According to r²SCAN, Ge3As4 (#159) has an E_form of 0.12 eV atom⁻¹.
At the GGA-PBE level, mercury telluride (#154) shows a cell length a of 4.754 Å and a cell length c of 10.43 Å.
According to GGA-PBE, Sr2HfTiO6 (I4/m) (remark: doubtful) has a directionally averaged hole effective mass (harmonic mean) of 1.798 m_0.
According to GGA-PBE, AgCo (#166) has a cell length a of 2.710 Å, a cell length c of 13.73 Å, a mass per unit volume of 9.517 g/cm3, an average nearest-neighbor distance ⟨dNN⟩ of 2.710 Å and a minimum interatomic distance of 2.710 Å.
As measured, AgCl (Fm-3m) has an ionisation energy of 6 eV (photoemission threshold). According to r²SCAN, the (001) surface of B1 silver chloride (16.8 Å slab) has a valence band maximum below the vacuum level of 5.75 eV.
According to r²SCAN+rVV10, a freestanding sheet of ZrHfSe3Te (#6) (layer count 3) has an E_vac − EF of 5.09 eV.
When Au (Fm-3m) is measured, the volume is 16.88 Å³/atom (293 K, diffraction). At the GGA-PBEsol level, Au (Fm-3m) shows a V/N of 17.0 Å^3/atom.
At the GGA-PBEsol level, In2GaP3 (Imm2) shows a V/N of 23.5 Å^3/atom.
At the PET-MAD-S 1.6 (machine-learned potential) level, Ru2N (R-3m) shows a V/N of 10.9 Å^3/atom.
According to HSE, neutral v_Te (site 2 of 6) in a sheet of BiScSb2Te6 (20-site supercell) (remark: doubtful) has a valence band maximum below the vacuum level of 5.09 eV.
Measurements on bulk CdF2 (cubic fluorite, Fm-3m) find a band gap of 8.0 eV. According to HSE06@PBE, the (110) surface of fluorite cadmium fluoride (7.7 Å slab) has a calculated bandgap of 4.86 eV.
At the HSEsol level, Ru2PbSrO6 (#121) shows a magnetization M of 0.40 Bohr magnetons per atom.
At the revPBE level, the (11-20) surface of GaInP2 (#156) (6.1 Å slab) (remark: doubtful: it includes the strain energy of another functional's geometry) shows a surface energy σ of 0.49 J m-2.
According to PBE+D3(BJ), the (100) surface of Be2CaGe2 (#129) (8.1 Å slab) (remark: doubtful: it includes the strain energy of another functional's geometry) has a surface energy σ of 1.26 J m-2.
According to MACE-MPA-0 (machine-learned potential), Mg5S4Te (#166) has a lowest q = 0 optical phonon frequency ν_opt (minus sign if imaginary) of 60.41 cm-1.
According to GGA-PBEsol, neutral N_i in VNbN2 (#25) (32-atom supercell, elemental reference states) has an E_f of 3.05 eV.
According to PBE0@PBE, a neutral H interstitial in CsRb3H4 (Pm-3m) (32-atom cell) has a calculated largest spacing between adjacent energy levels near the Fermi level of 2.276 eV, a calculated gap between the highest occupied and lowest unoccupied levels of 1.291 eV, a net spin magnetization integrated over the cell of 1.001 Bohr magnetons and a maximum local spin moment of 0.029 Bohr magnetons.
According to GGA-PBE, SnGe3O8 (#65) has a cell length a of 6.419 Å, a b-axis length of 6.513 Å and a cell length c of 5.999 Å.
According to GGA-PBEsol, the (11-20) surface of InZr2C MAX phase (#194) (8.3 Å slab) has an E_vac − EF of 3.14 eV.
According to GGA-PBEsol, VMgSbO6 (#8) has an average electron effective mass of 3.64 m_0.
According to GGA-PBE, Cd_Na in Mo3NaS3 (#176) (1/4 substitution) (remark: doubtful) has a substitution energy of 1.84 eV.
According to rev-vdW-DF2, Pt5S7Se3 (P3m1) has a DOS near EF (about ±0.4 eV) of 0.172 states/eV per atom.
At the GGA-PBE level, neutral Ti_Bi (site 2 of 2) in MoTiBi2O8 (#5) (24-atom supercell, elemental reference states) shows an E_f of -2.93 eV.
According to GGA-PBEsol, the (010) surface of Ge2STe (Cm) (16.1 Å film) has a valence band maximum below the vacuum level of 4.93 eV.
According to GGA-PBEsol, neutral Te_Bi in a sheet of BiSrTe2F (20-site supercell) (remark: doubtful) has a net spin magnetization integrated over the cell of 0.106 Bohr magnetons and a maximum local spin moment of 0.022 Bohr magnetons.
At the HSE06@PBE level, a (100) surface slab of CsCNS (~8 Å thick) shows a calculated bandgap of 4.98 eV.
At the MACE-MPA-0 (machine-learned potential) level, Mo3TiN4 (#194) shows an elastic stiffness constant C44 of 159.4 GPa.
At the PET-MAD-S 1.6 (machine-learned potential) level, the (11-20) surface of SrAgCuSi (R3m) (4.2 Å film) shows a surface energy σ of 0.88 J m-2.
Experiment gives bulk AlAs (F-43m) a band gap of 2.17 eV (300 K). At the HSE06@PBE level, the (110) surface of zinc blende aluminum arsenide (#216) (6.0 Å slab) shows a calculated bandgap of 0.87 eV.
At the rSCAN level, Ga_In in InAl (#166) (1/16 substitution) (remark: doubtful: it includes the strain energy of another functional's geometry) shows a substitution energy of -0.14 eV.
As measured, Ta (Im-3m) has a mean surface energy of 2.5 J/m² (solid at melting point). According to GGA-PBEsol, the (110) surface of alpha-tantalum (7.0 Å slab) (remark: doubtful: it includes the strain energy of another functional's geometry) has a surface energy σ of 2.62 J m-2.
According to GGA-PBEsol, neutral v_S in a sheet of niobium disulfide (36-atom cell, S-rich growth conditions) has an E_f of 1.84 eV.